Task: estimate the revPBE+D3 result for Nb$_{5}$Ga$_{3}$ [I4/mcm].
Answer: ΔH$_{f}$ -0.4 eV/atom
Measurements on it find a formation enthalpy of -212 kJ/mol (give or take 0.018, by direct synthesis calorimetry).

Task: estimate the PBE0 result for EuIrGe$_{3}$ [I4mm].
Answer: ΔH$_{f}$ -0.6 eV/atom

Task: estimate the LDA result for CoPt3 [Pm-3m].
Answer: ΔH$_{f}$ 0.0 eV/atom

Task: estimate the vdW-DF-cx result for CsAg$_{5}$Te$_{3}$ [P4$_{2}$/mnm].
Answer: ΔH$_{f}$ -0.3 eV/atom

Task: estimate the vdW-DF3-opt2 result for LuNi$_{2}$B$_{2}$C [I4/mmm].
Answer: ΔH$_{f}$ -0.5 eV/atom

Task: estimate the BEEF-vdW result for In$_{4}$Se$_{3}$ [Pnnm].
Answer: ΔH$_{f}$ -0.5 eV/atom

Task: estimate the r2SCAN+D4 result for InSb2S4Cl [C2/m].
Answer: ΔH$_{f}$ -0.6 eV/atom

Q: What does HSE06, corrected for spin-orbit coupling give for Tl2Hg3S4 [C2/c]?
A: The ΔH$_{f}$ is -0.3 eV/atom.